Simulation summary

| formula | space group | system | theory | result | lab value |
|---|---|---|---|---|---|
| BiInSe<sub>2</sub>Te | R3m, #160 | - | PBE+D3(BJ) | calculated smallest direct gap 0.488 eV | - |
| C<sub>2</sub>NbW | R-3m, #166 | - | PET-OMat-S (machine-learned potential) | volume 11 Å³/atom | - |
| HfO<sub>6</sub>SnSr<sub>2</sub> | P4/mmm, #123 | at 2 GPa | HSE06@PBE | calculated smallest direct gap 5.005 eV | - |
| MgO<sub>4</sub>Zn<sub>3</sub> | Cm, #8 | - | rSCAN | calculated smallest direct gap 1.810 eV | MgO4Zn3 (alloy, P63mc): band gap 3.83 eV (film, optical absorption) |